Calculated properties

Formula, Symmetry, Case, Functional, Shear modulus [GPa], Young's modulus [GPa], lab value
monoclinic gadolinium sesquioxide, #12, -, r²SCAN, 62, 162, "shear modulus = 58.8 GPa (polycrystal, room-temperature moduli extrapolated linearly to zero porosity), Young's modulus = 150 GPa (monoclinic, polycrystal, 293 K, zero porosity, read from graph)"
orthorhombic CsNaSnO3, #63, -, r2SCAN+rVV10, 20, 55, -
PaCl4F, I4/m, -, r2SCAN+rVV10, 11, 27, -
Lu2PtIn8, P4/mmm, no spin, r²SCAN, 27, 72, -
tetragonal SrCa2BiN, #123, -, r²SCAN, 46.7, 109, -
tetragonal BaLaTa2N5, #123, -, r²SCAN, 93, 239, -
Ba2CoNbO6, I4/mmm, -, r2SCAN+U, 87, 218, -
cubic HgIn2O4, #227, -, r2SCAN+rVV10, 39, 108, -
monoclinic BaCaAlF7, #12, -, r²SCAN, 31, 81, -
orthorhombic NbRe2B6, #63, -, r²SCAN, 259.9, 612, -
orthorhombic Gd2B4C, #71, -, r²SCAN, 126.3, 300, -
monoclinic LiGeSiN3, #9, -, r²SCAN, 111, 268, -
cubic PbPd3O4, #223, -, GGA-PBE, 52, 140, -
NaOCN, Pnma, -, GGA-PBE, 10.8, 28, -
hexagonal TlNi2SbTe2, #194, -, r²SCAN, 28, 72, -
orthorhombic selenious anhydride (SeO2), #40, -, r2SCAN+rVV10, 17, 43, -
rhombohedral thorium nitride fluoride (ThNF), #166, -, r2SCAN+rVV10, 68, 179, -
tetragonal Ti3TaAl4, #139, -, GGA-PBE, 73, 184, -
rhombohedral HoAl3, #166, -, GGA-PBE, 51.6, 126, -
iron orthovanadate-II, -, -, r2SCAN+U, 57, 143, -
hexagonal LuCuSn, #186, -, r²SCAN, 61.1, 149, -
monoclinic LiNb(AsO4)2, #12, -, r2SCAN+rVV10, 36, 83.3, -
orthorhombic ScTiW2B6, #38, -, r²SCAN, 243.9, 569, -
cubic Eu3AsCl3, #221, -, r2SCAN+rVV10, 26.1, 64, -
orthorhombic YFeB4, #65, ISPIN = 1, r²SCAN, 202, 466, -
rock salt lutetium monobismuthide, #225, -, r²SCAN, 40, 99, -
Cm2O2(CN2), P-3m1, -, r²SCAN, 25.4, 71, -
cubic MgSn7, #225, -, GGA-PBE, 7, 21, -
trigonal RbTlTe, #157, -, r2SCAN+rVV10, 6, 15, -
trigonal Ti2VB3H3, #164, -, GGA-PBE, 125, 311, -
tetragonal Ni2MnAl, #139, -, r²SCAN, 69, 182, -
trigonal AlGeSbO6, #149, -, r²SCAN, 157.7, 390, -